Simulation summary

compound	symmetry	case	theory	remark	result	observed
Pt3Ca2O8	R-3m	-	HSE06	-	theoretical E_gap 2.9 eV	-
PrNaRb2As2	P-4m2	-	HSE06	4f levels left out	theoretical minimum direct band gap 1.88 eV	-
AlNi3Ti2	P-3m1	-	GGA-PBE	-	atomic volume 13 A^3/atom	-
Eu2LiSbO6	R3	-	the free ion's multiplets	-	effective paramagnetic moment μ_eff of the isolated f-electron ion at 300 K 3.1 μB	-
SiP2O7	P63/m	-	GGA-PBE	-	crystallographic density Dx 2.79 g/cm^3; cohesive energy Ec 5.61 eV/atom	SiP2O7 (AIII, monoclinic, P21/c): density = 3.046 g/cm³ (single crystal, X-ray density, X-ray diffraction)
V2Na3O5	P-1	-	r²SCAN	-	crystallographic density Dx 3.88 g/cm^3; energy relative to the most stable decomposition products 79 meV atom⁻¹; cohesive energy Ec 4.97 eV/atom; total DOS at the Fermi energy 0.18 per eV per atom	-
PdH	Fm-3m	-	r²SCAN	-	crystallographic density Dx 10.34 g/cm^3; cohesive energy Ec 3.28 eV/atom; total DOS at the Fermi energy 0.224 per eV per atom	cohesive energy = 3.29 eV per atom
BaKSeF	P4/nmm	-	HSE06	-	atomic volume 28 A^3/atom	-
ScBC	P63/mmc	-	GGA-PBE	-	crystallographic density Dx 4.19 g/cm^3; cohesive energy Ec 6.68 eV/atom; total DOS at the Fermi energy 0.12 per eV per atom	-
FePbF7	P21	transition: Néel	PBE force theorem, mean field	-	mean-field T_N from force-theorem exchange parameters 168 K	-
Ru4LuSrGe4	P4/mmm	-	r²SCAN	-	atomic volume 18 A^3/atom	-
Mn(SO4)(OH)	C2/c	-	PBE+U	-	largest atomic magnetic moment 3.42 μB; magnetic polarization J 0.00 T; ferromagnetic stabilization energy relative to the lowest competing magnetic order -5 meV per magnetic atom	-
CoBa4O5	Pmmm	-	r²SCAN	-	heat of formation -2.4 eV/atom	-
SnIr2Zr2	Immm	-	r²SCAN	-	shear modulus μ 31 GPa; Young's modulus (Y) 87 GPa	-
MoCuTl2F6	Fm-3m	-	HSE06	-	theoretical minimum direct band gap 2.49 eV; crystallographic density Dx 6.97 g/cm^3	-
Ca2CsCl5	I4/mcm	-	r2SCAN+rVV10	-	atomic volume 27 A^3/atom	-
CoSn(BO3)2	R-3	-	r2SCAN+rVV10	-	atomic volume 10 A^3/atom	-
Fe2OF4	P-1	-	r2SCAN+U	-	crystallographic density Dx 4.24 g/cm^3; energy relative to the most stable decomposition products 17 meV atom⁻¹	-
IrTlTeCl2	Pnma	-	r2SCAN+rVV10	-	atomic volume 25 A^3/atom	-
Ti4O5	I4/m	-	r²SCAN	-	magnetic moment 0.0 μB/atom	-
MnPdF4	Pmmm	-	r2SCAN+U	-	crystallographic density Dx 4.83 g/cm^3; energy relative to the most stable decomposition products 18 meV atom⁻¹	-
GaCu2Ca	Pnma	-	r²SCAN	-	atomic volume 18 A^3/atom	-
WAgF8	P21/m	-	r2SCAN+U	-	largest atomic magnetic moment 0.50 μB; magnetic polarization J 0.00 T	-
SrSn2ICl5	Ama2	-	r2SCAN+rVV10	-	atomic volume 28 A^3/atom	-
Gd2C	Fd-3m	-	r²SCAN	-	magnetic moment 5.3 μB/atom	Gd2C (anti-CdCl2-type layered rhombohedral, R-3m): saturation moment per atom = 5.2 μB (single crystal, 2 K, vibrating sample magnetometry)
Fe3NiNa4O8	C2/m	-	r²SCAN	-	heat of formation -1.6 eV/atom	-
SmMoO3	R3c	-	r2SCAN+U	4f moments left out	magnetic moment 0.0 μB/atom	-
Cr2SbO6	P42/mnm	-	r²SCAN	-	atomic volume 10 A^3/atom	-
NaSb4F13	P1	-	r2SCAN+D3	-	magnetic moment 0.0 μB/atom	-
ThSeS	P21/c	-	r2SCAN+rVV10	-	shear modulus μ 26 GPa; Young's modulus (Y) 67 GPa	-
ThZrO4	P21/m	-	HSE06	-	theoretical E_gap 5.0 eV	-
scheelite-type MoSrO4	-	-	r2SCAN+U	-	theoretical minimum direct band gap 4.20 eV	-